DFT results

According to PBEsol+D3(BJ), Zn2PCl in P3m1 (+1% biaxial strain in the (0001) plane) has an energy relative to the unstrained cell of 1.965 meV/atom and a mean in-plane stress, positive in tension of 1.490 GPa.
At the DFT (r2SCAN) level, Cd$_{5}$Hg$_{3}$Te$_{8}$ in Pm (Pm order with 46% unlike pairs) shows a density of 6.402 g/cm³, a mean distance to the nearest neighbour of 2.840 Å, a lattice constant a of 8.023 Å, a lattice constant b of 4.644 Å, a lattice constant c of 15.21 Å and a β of the conventional cell of 90.00 °.
According to DFT (PBEsol), GdFe5 in P6/mmm has a density of 8.923 g/cm³, a mean distance to the nearest neighbour of 2.477 Å, a lattice constant a of 4.914 Å, a lattice constant c of 3.884 Å and a mean distance from the Fe site to its first shell of neighbours of 2.422 Å. Experimentally, GdFe5 (P6/mmm) has a = 4.92, c = 4.11 Å (hexagonal).
According to DFT (PBE), Al4Sb3Bi in P-4m2 has a mean electron mass of 0.05 electron masses.
At the GW (G0W0@PBE) level, Ba$_{2}$H$_{3}$NO$_{6}$ in P$\bar{6}$2m (+3.6% biaxial strain in the (0001) plane) shows a theoretical band gap of 6.2 eV.
At the PET-MAD-S 1.6 (machine-learned potential) level, GaBAsSb in P3m1 (remark: doubtful: it relaxed to a cell whose proportions differ from the given one's by over 8%) shows a lowest optical phonon at the zone centre (negative if imaginary) of 29.41 cm⁻¹.
According to EAM (force field), fcc copper has a shear modulus (Hill average) of 47.98 GPa, a Young's modulus (Hill average) of 129.0 GPa, an elastic constant C11 of 170.1 GPa, an elastic constant C12 of 121.8 GPa, an elastic constant C44 of 75.83 GPa and a Poisson's ratio (Hill average) of 0.344. Experimentally, Cu (Fm-3m) has a shear modulus of 44.1 GPa (polycrystal, 298 K, annealed), a Young's modulus of 124 GPa (fcc), a C11 of 168.4 GPa (fcc), a C12 of 121.4 GPa (single crystal, 300 K), a C44 of 75.3 GPa and a Poisson's ratio of 0.34 (isotropic).
According to SCAN, rubidium fluoride in Fm$\bar{3}$m has a shear modulus (Hill average) of 14.66 GPa, a Young's modulus (Hill average) of 38.16 GPa, an elastic constant C11 of 69.54 GPa, an elastic constant C12 of 13.36 GPa and an elastic constant C44 of 9.18 GPa. Measurements on it find a shear modulus of 12.7 GPa, a Young's modulus of 33.35 GPa (NaCl structure, polycrystal, 298 K, Voigt-Reuss-Hill average of single-crystal constants, from single-crystal elastic constants), a C11 of 55.09 GPa (NaCl type, single crystal, 300 K, adiabatic), a C12 of 14 GPa (295 K) and a C44 of 9.6 GPa (rocksalt, low-temperature limit).
According to DFT (PBEsol), Ni2In-type Cu$_{2}$In has a volume of 15 Å³ per atom.
At the PBE+D3(BJ) level, TiSn$_{3}$S$_{8}$ in Pm (+0.8% biaxial strain in the (001) plane) shows a density of states within about 0.4 eV of the Fermi level of 0.130 states/eV per atom, an energy relative to the unstrained cell of 1.166 meV/atom and a mean in-plane stress, positive in tension of 1.116 GPa.
At the PBE+D3(BJ) level, TaNb$_{3}$S$_{4}$Se$_{4}$ in P3m1 (+1.2% biaxial strain in the (0001) plane) (remark: doubtful: the average over energy may be far from the value at the Fermi level itself, and can even change the other way) shows a density of states within about 0.4 eV of the Fermi level of 0.687 states/eV per atom.
According to DFT (PBE), NbZr$_{2}$GeO$_{8}$ in P$\bar{4}$m2 (remark: doubtful) has a density of states within about 0.4 eV of the Fermi level of 0.206 states/eV per atom.
At the SevenNet-l3i5+D3(BJ) (machine-learned potential) level, a sheet of SnPtS4 (+3.6% biaxial strain in its plane) shows an energy relative to the unstrained cell of 23.13 meV/atom and a mean in-plane stress, positive in tension of 2.584 N/m.
According to PET-OMAD-S (machine-learned potential), TaWC$_{2}$ in P4/mmm (-1.5% biaxial strain in the (001) plane) has a volume of 10 Å³ per atom.
At the GFN1-xTB (tight binding) level, Ga$_{2}$PAs in P3m1 (on the lattice of In2PAs) shows a lowest optical phonon at the zone centre (negative if imaginary) of 47.86 cm⁻¹.
At the DFT (PBEsol) level, In5Sc3N8 in Cmm2 (+1.5% biaxial strain in the (010) plane) shows an energy relative to the unstrained cell of 4.686 meV/atom and a mean in-plane stress, positive in tension of 3.477 GPa.
At the DFT (PBEsol) level, GeHf$_{2}$N$_{4}$ in R3m shows a mean electron mass of 0.17 electron masses.
According to DFT (r2SCAN), GePbCSn in Pmm2 (remark: doubtful: it includes the strain energy of another functional's geometry) has an energy of formation of 0.8 eV per atom.
At the SevenNet-l3i5 (machine-learned potential) level, NbCu in R-3m shows a lowest optical phonon at the zone centre (negative if imaginary) of 91.42 cm⁻¹.
According to DFT (PBEsol), CeIr$_{3}$ in R$\bar{3}$m (remark: doubtful: the average over energy may be far from the value at the Fermi level itself, and can even change the other way) has a density of states within about 0.4 eV of the Fermi level of 1.498 states/eV per atom.
At the DFT (PBEsol) level, simple cubic Ge in Pm-3m shows a lattice constant a of 2.665 Å, a density of 6.373 g/cm³ and a mean distance to the nearest neighbour of 2.665 Å. In experiments on Ge (diamond, Fd-3m), the density is 5.3 g/cm³ (300 K).
According to DFT-LDA, 24R-silicon carbide (+3.6% biaxial strain in the (0001) plane, other dimensions held) (remark: doubtful) has an energy relative to the unstrained cell of 47.25 meV/atom.
According to GFN1-xTB (tight binding), vanadium nitride in Fm$\bar{3}$m (at 9 GPa) has a longitudinal speed of sound in a polycrystal of 6.098 km/s, a transverse speed of sound in a polycrystal of 2.761 km/s and an elastic Debye temperature of 465.4 K. Measurements on VN (B1, Fm-3m) at ambient pressure find a Debye temperature of 420 K (calorimetric, computed per mole of metal atoms only, low-temperature specific heat).
According to DFT (PBEsol), TiMo$_{3}$N$_{4}$ in P$\bar{6}$m2 (+0.8% uniaxial strain along [11-20]) has a lattice constant c of 11.21 Å, a density of 8.323 g/cm³, a mean distance to the nearest neighbour of 2.131 Å, a shortest distance from Mo to its first shell of neighbours of 2.118 Å, a longest distance from Mo to its first shell of neighbours of 2.220 Å and a mean transverse strain of -0.181 %.